Computed values

According to r²SCAN+rVV10, CuHf4S8 (space group F-43m) has a spectral width of the transparent region above the lowest plasmon frequency of 0.49 eV, a spectral bandwidth of optical hyperbolicity of 0.00 eV, a chroma C* of 12, a lightness L* of 66, an a* (CIE 1976 L*a*b*) of -11 and a b* component in CIE L*a*b* color space of 4.
Experiment gives TiO2 (anatase, I41/amd) a refractive index of 2.55 (in air). Experiment gives TiO2 (rutile, P42/mnm) a size of the birefringence of 0.2871 (single crystal, at 589 nm, positive uniaxial). According to r²SCAN with independent particles and HSE06's gap, at long wavelengths, titanium dioxide (TiO₂) (space group Pbcn, #60) (gap: HSE06, wavelength: 589, thickness: 500) has a static refractive index in the independent-particle approximation of 2.43 and a long-wavelength birefringence in the independent-particle approximation of 0.102.
At the r²SCAN level, ErMn₄Fe₂Sn₆ (space group Cmm2, #35) (remark: 4f moments left out) shows a maximum local magnetic moment of 3.64 Bohr magnetons, a magnetisation μ_0M of 0.00 T, an absolute spin polarisation at the Fermi level of 0.00 % and an E(lowest non-FM order) − E(FM) of -16 meV per magnetic atom.
According to r²SCAN+rVV10, PbSn₃O₈ (space group P2/m, #10) has an E_f of -1.71 eV per atom.
In the lab, MnB4 (C2/m) shows a volume of 7.33 Å³/atom (diffraction). At the LDA level, manganese tetraboride (MnB₄) (space group P2₁/c, #14) shows an atomic volume of 6.9 Å3/atom.
According to r²SCAN, Na₆Ti₇O₁₄ (space group R3̄, #148) has an E_f of -2.80 eV per atom.
At the r²SCAN+rVV10 level, B3AsSe2 (space group R3m) shows a bulk modulus B of 60 GPa.
At the r²SCAN level, ScTiCu3 (space group I4mm) shows a net transport spin polarization along the majority-spin direction of -56 %, a minimum plasma frequency over all directions of 3.30 eV, a ħω_p (largest principal component) of 3.70 eV, a resistivity × mean free path (ρλ) of 15.0 10⁻¹⁶ Ω m², a ρλ figure of merit along the optimum axis of 14.1 10⁻¹⁶ Ω m² and a ρ × λ (worst-case axis) of 17.3 10⁻¹⁶ Ω m².